First-principles data

| Formula | Space group | Functional | Shear modulus (isotropic average) [GPa] | Orientation-averaged Young's modulus [GPa] | Isotropic Poisson's ratio | c11 [GPa] | c12 [GPa] | c13 [GPa] | measured |
|---|---|---|---|---|---|---|---|---|---|
| cubic Laves phase LaAl2 | Fd-3m | HSE06 | 49.4 | 120 | 0.217 | 151 | 30.8 | 30.8 | C11 144 GPa |
| B1 YbTe | - | vdW-DF2 | 24.5 | 59.6 | 0.214 | 83.0 | 10.7 | 10.7 | - |
| α-Zr | P63/mmc | LDA | 28.8 | 79.0 | 0.373 | 148 | 71.1 | 80.9 | shear modulus 36 GPa (hcp, polycrystal, commercially pure grade 702, may contain Hf), Young's modulus 90 GPa, Poisson's ratio 0.35 (298 K, grade 702, commercial purity), C11 143 GPa (hexagonal, single crystal, 298 K), C12 72.8 GPa (single crystal, ultrasonic), C13 65.3 GPa (single crystal, 298 K) |
| alpha-BeH2 | - | r2SCAN0 | 26.9 | 61.0 | 0.135 | 51.2 | 2.5 | 3.0 | - |
| CsCl-type MgAg | - | SCAN | 34.7 | 90.5 | 0.302 | 97.9 | 65.4 | 65.4 | C11 84 GPa (B2, single crystal, 298 K), C12 56 GPa (B2, single crystal, 298 K) |
| B2 TmCd | - | B3LYP | 30.1 | 77.3 | 0.284 | 81.0 | 49.0 | 49.0 | - |
| A15 Nb3Sn | Pm-3n | vdW-DF3-opt2 | 33.6 | 94.6 | 0.409 | 230 | 144 | 144 | Young's modulus 130 GPa (A15, polycrystal, 300 K, reacted layer, about 1-2 at.% Cu, slightly Sn-poor, vibrating reed), C11 253.8 GPa (single crystal, 300 K, 24.5 at.% Sn, ultrasonic), C12 112.4 GPa (single crystal, 300 K, ultrasonic velocity) |
| AlB2-type MgB2 | - | B3LYP | 120 | 283 | 0.182 | 432 | 51.7 | 25.6 | shear modulus 115.6 GPa (polycrystal, 295 K, resonant ultrasound spectroscopy), Young's modulus 273.5 GPa (ceramic, resonant ultrasound spectroscopy), Poisson's ratio 0.181 (ceramic, resonant ultrasound spectroscopy) |
| α-Ca | - | MS2 | 10.2 | 25.9 | 0.266 | 23.7 | 15.9 | 15.9 | shear modulus 8 GPa, Young's modulus 19.6 GPa (α (fcc)), Poisson's ratio 0.31 (348 K), C11 28 GPa, C12 16 GPa (single crystal) |
| cubic SnTe | - | r2SCAN+rVV10 | 31.7 | 77.6 | 0.223 | 137 | 1.8 | 1.8 | shear modulus 20.8 GPa (isotropic average of measured elastic constants), Young's modulus 51.2 GPa (ultrasonic pulse echo), Poisson's ratio 0.267 (isotropic average of measured elastic constants), C11 109.3 GPa (298 K), C12 7.5 GPa (298 K) |
| Ta4AlC3 | P63/mmc | rev-vdW-DF2 | 154 | 382 | 0.237 | 450 | 152 | 150 | shear modulus 132 GPa, Young's modulus 324 GPa (β, 413 MAX phase), Poisson's ratio 0.23 (β) |
| cubic perovskite RbCaF3 | - | r2SCAN+D4 | 30.0 | 76.4 | 0.272 | 123 | 22.1 | 22.1 | shear modulus 27.28 GPa (perovskite, 298 K, Hill average of measured single-crystal constants, ultrasonic pulse), Poisson's ratio 0.27 (cubic perovskite, 298 K, Hill average of measured single-crystal elastic constants, ultrasonic pulse) |
| spinel ZnGa2O4 | Fd-3m | BLYP | 76.7 | 198 | 0.289 | 219 | 125 | 125 | Young's modulus 227 GPa (polycrystal) |
| V2GeC MAX phase | - | MS2 | 112 | 283 | 0.267 | 311 | 132 | 158 | - |
| marcasite-type FeSe2 | Pnnm | RPBE | 87.2 | 206 | 0.184 | 204 | 36.7 | 74.0 | - |
| chalcopyrite CdSnAs2 | - | HSE06+D3 | 27.2 | 71.3 | 0.310 | 85.9 | 50.7 | 51.2 | Young's modulus 75 GPa |